- Ti3AlC (Pm-3m), -0.75% (001) biaxial strain: PBE density of states within about 0.2 eV of the Fermi level 0.597 states/eV per atom
- epsilon-TiH2: PBEsol density of states within about 0.2 eV of the Fermi level 0.379 states/eV per atom, mean Fermi velocity 2.498 10⁵ m/s, shear modulus (Hill average) 25.68 GPa, Young's modulus (Hill average) 72.92 GPa, elastic constant C11 235.2 GPa, elastic constant C12 111.8 GPa
- Ta (Im-3m): PBE+SOC density of states within about 0.2 eV of the Fermi level 1.355 states/eV per atom, mean Fermi velocity 5.955 10⁵ m/s
- CrB-type CaSi, at a pressure of 4 GPa: r2SCAN density of states within about 0.2 eV of the Fermi level 0.368 states/eV per atom, Drude plasma energy (mean over directions) 2.789 eV, resistivity times mean free path, ρλ (mean over directions) 29.68 10⁻¹⁶ Ω m²
- Ir2B (Fm-3m): PBEsol density of states within about 0.2 eV of the Fermi level 0.960 states/eV per atom, mean Fermi velocity 6.444 10⁵ m/s, Drude plasma energy (mean over directions) 10.53 eV, resistivity times mean free path, ρλ (mean over directions) 3.501 10⁻¹⁶ Ω m²
- hexagonal TiB2, at a pressure of 1.5 GPa: PBE density of states within about 0.2 eV of the Fermi level 0.135 states/eV per atom, Drude plasma energy (mean over directions) 3.554 eV, Drude plasma energy (in the basal plane) 3.655 eV, Drude plasma energy (along c) 3.342 eV, resistivity times mean free path, ρλ (mean over directions) 23.14 10⁻¹⁶ Ω m², resistivity times mean free path, ρλ (in the basal plane) 21.06 10⁻¹⁶ Ω m²
- ordered RuGe0.5Si0.5 (Fm-3m): LDA density of states within about 0.2 eV of the Fermi level 0.156 states/eV per atom, mean Fermi velocity 8.992 10⁵ m/s
- ordered Zr0.5Ti0.5N (R3m): PBE density of states within about 0.2 eV of the Fermi level 0.425 states/eV per atom, mean Fermi velocity 4.228 10⁵ m/s
- white tin (Sn), +4.5% (001) biaxial strain: r2SCAN density of states within about 0.2 eV of the Fermi level 0.488 states/eV per atom, mean Fermi velocity 12.95 10⁵ m/s, Drude plasma energy (mean over directions) 9.061 eV, Drude plasma energy (in the basal plane) 9.361 eV, Drude plasma energy (along c) 8.429 eV, resistivity times mean free path, ρλ (mean over directions) 8.453 10⁻¹⁶ Ω m²
- Al2NP (R-3m): PBEsol density of states within about 0.2 eV of the Fermi level 0.205 states/eV per atom, mean Fermi velocity 8.195 10⁵ m/s, Drude plasma energy (mean over directions) 5.765 eV, Drude plasma energy (in the basal plane) 6.245 eV, Drude plasma energy (along c) 4.659 eV, resistivity times mean free path, ρλ (mean over directions) 13.08 10⁻¹⁶ Ω m²
- InBNAs (R3m): LDA (remark: doubtful) density of states within about 0.2 eV of the Fermi level 0.192 states/eV per atom
- C54 TiSi2: r2SCAN density of states within about 0.2 eV of the Fermi level 0.342 states/eV per atom, Drude plasma energy (mean over directions) 5.326 eV, resistivity times mean free path, ρλ (mean over directions) 12.12 10⁻¹⁶ Ω m²; vs measured: plasma energy 4.2 eV (Drude fit to optical constants)